Calculated properties

| Compound | Space group | System | Theory | Remark | Result | lab value |
|---|---|---|---|---|---|---|
| B1 YSe (001) | - | 17.1 Å film | DFT (PBEsol) | - | density of states within about 0.2 eV of the Fermi energy 0.459 states/eV per atom | - |
| Ba2CaPbNb4O12 | #139 | - | vdW-DF2 | doubtful: it includes the strain energy of another functional's geometry | ΔE_mix vs. P4/mmm BaCaNb2O6 and P4/mmm BaPbNb2O6 2.366 meV atom⁻¹ | - |
| Cd6SeS5 | #8 | - | DFT (PBEsol) | - | electron effective mass m* 0.10 m₀ | - |
| Sn3Si2 | #166 | neutral Sn vacancy (V_Sn) (site 3 of 3), 30-atom cell, Sn-rich | LAK | doubtful: it includes the strain energy of another functional's geometry | formation energy 0.8 eV | - |
| HfZrTi2O8 | #47 | - | SevenNet-0 (machine-learned potential) | doubtful: the cell and its end members may not have kept one structure | ΔE_mix vs. Pmmm HfTiO4 and Pmmm ZrTiO4 0.679 meV atom⁻¹ | - |
| Ga2AlAs3 (11-20) | #156 | 10.1 Å film | PBE+D3 | doubtful: it includes the strain energy of another functional's geometry | surface energy per unit area 0.8 J/m2 | - |
| monoclinic KO3Cl | - | - | PBE0@PBE | - | computed direct band gap 8.007 eV | band gap 8.0 eV (reflection and photoemission yield spectra) |
| Li3Al2GaO6 | #157 | - | PW91 | doubtful: it includes the strain energy of another functional's geometry | formation energy -2.3 eV/atom | - |
| tetrataenite (NiFe) | - | substitutional Cr impurity at the Fe site (Cr_Fe), 12.5% Cr | DFT (PBEsol) | doubtful | cell parameter a 2.453 Å; unit-cell parameter c 3.570 Å; average distance from the impurity site to the 12 nearest atoms 2.469 Å; ΔV_atom/V_atom -0.458 % | - |
| CrTaO4 (110) | #109 | 4.7 Å film | DFT (PBEsol) | - | valence band maximum below the vacuum level 5.8 eV | - |
| GaAl2Sb3 | P3m1 | (11-20) surface, 8.7 Å film | DFT (PBE) | doubtful: it includes the strain energy of another functional's geometry | surface energy per unit area 0.5 J/m2 | - |
| HgI2-type ZnCl2 | - | sheet, 2 layers | PET-OMAD-S+D3(BJ) (machine-learned potential) | - | cleavage energy E_cl 0.3 J/m2 | - |